First-principles data

Formula	Functional	Result	experiment
ferroelectric NaNO₂	HSEsol	lattice constant a 3.517 Å; lattice constant b 5.355 Å; lattice constant c 5.502 Å	a = 3.642, b = 5.375, c = 5.653 Å (diffraction, on the paper's own axes)
fluorite CaF₂	r2SCANh	lattice constant a 5.433 Å	a = 5.463 Å (cubic, 300 K)